DFT results

| Compound | Symmetry | System | Theory | Electron work function [eV] | experimental value |
|---|---|---|---|---|---|
| trigonal Te | P3₁21, #152 | (0001) facet, slab thickness = 9.9 Å | r²SCAN+D4 | 4.7 | Te (P3121): work function = 4.95 eV |
| rhombohedral RuTa | R-3m, #166 | (11-20) facet, slab thickness = 4.4 Å | PBEsol | 4.1 | - |
| monoclinic Ni₂GeSi | P2₁/m, #11 | (010) facet, slab thickness = 6.7 Å | LDA | 5.0 | - |
| CsCl-type AgLi | Pm-3m, #221 | (110) facet, slab thickness = 11.2 Å | PBE | 3.5 | - |